Simulation summary

Within DFT (PBEsol), ZrMoSi4 (#3) (+1.6% uniaxial strain along [001], other dimensions held) is found to have a density of states within about 0.4 eV of the Fermi level of 0.319 states/eV per atom.
Within DFT (PBE), PtMn (#123) is found to have a density of states within about 0.4 eV of the Fermi level of 0.558 states/eV per atom and a largest spin moment on one atom of 3.485 μB. Experimentally, it has an ordered moment of 4.3 μB (powder, for Mn, 295 K, neutron diffraction).
Co3Al (#164) was studied in rev-vdW-DF2, where its density of states within about 0.4 eV of the Fermi level equals 1.039 states/eV per atom and its largest spin moment on one atom equals 1.651 μB.
ZrTi5N6 (#12) (+2.4% uniaxial strain along [100]) was studied in DFT-LDA, where its density of states within about 0.4 eV of the Fermi level equals 0.421 states/eV per atom.
Ta2W3Ge2Si8 (#42) (+3% biaxial strain in the (001) plane, other dimensions held) was studied in r2SCAN meta-GGA, where its density of states within about 0.4 eV of the Fermi level equals 0.247 states/eV per atom, its energy relative to the unstrained cell equals 36.50 meV/atom and its mean in-plane stress, positive in tension equals 12.86 GPa.
TiPt3S6Se2 (#156) (+1.2% biaxial strain in the (0001) plane) was studied in PBE+D3(BJ) (remark: doubtful), where its density of states within about 0.4 eV of the Fermi level equals 0.237 states/eV per atom.
Within DFT (PBE), MnPd2Sb (#123) (no spin) (remark: doubtful) is found to have a density of states within about 0.4 eV of the Fermi level of 1.483 states/eV per atom.
Within LAK, Ti8CN3 (P2/m) (at 6 GPa) is found to have a density of states within about 0.4 eV of the Fermi level of 0.453 states/eV per atom.
Within r2SCAN meta-GGA, LuLaRu6Sn4 (P6/mmm) (at 3 GPa) (remark: doubtful) is found to have a density of states within about 0.4 eV of the Fermi level of 0.827 states/eV per atom.
Within DFT (PBE), TiMoN2 (#156) is found to have a density of states within about 0.4 eV of the Fermi level of 0.405 states/eV per atom.
Ni (#225) (spins alternating (001) planes) was studied in DFT (PBE) (remark: doubtful: the average over energy may be far from the value at the Fermi level itself, and can even change the other way), where its density of states within about 0.4 eV of the Fermi level equals 2.151 states/eV per atom.
ordered W0.375Mo0.625N (#164) (-2% uniaxial strain along [1-100]) was studied in DFT (PBEsol), where its density of states within about 0.4 eV of the Fermi level equals 0.373 states/eV per atom, its energy relative to the unstrained cell equals 7.479 meV/atom and its uniaxial stress, positive in tension equals -11.74 GPa.
BaSr2Nb3O9 (P4/mmm) (+1.6% biaxial strain in the (110) plane) was studied in DFT (PBE), where its density of states within about 0.4 eV of the Fermi level equals 0.256 states/eV per atom and its mean in-plane stress, positive in tension equals 4.488 GPa.
Sc3Co2Ge3 (Cmcm) (+1% biaxial strain in the (001) plane) was studied in r2SCAN meta-GGA, where its density of states within about 0.4 eV of the Fermi level equals 0.611 states/eV per atom, its energy relative to the unstrained cell equals 2.094 meV/atom and its mean in-plane stress, positive in tension equals 2.223 GPa.
Within AM05, Ru2Cu5Al5 (#146) is found to have a density of states within about 0.4 eV of the Fermi level of 0.441 states/eV per atom.
Hf3Nb5N8 (#42) (+3% biaxial strain in the (001) plane) was studied in WC (remark: doubtful: the average over energy may be far from the value at the Fermi level itself, and can even change the other way), where its density of states within about 0.4 eV of the Fermi level equals 0.337 states/eV per atom.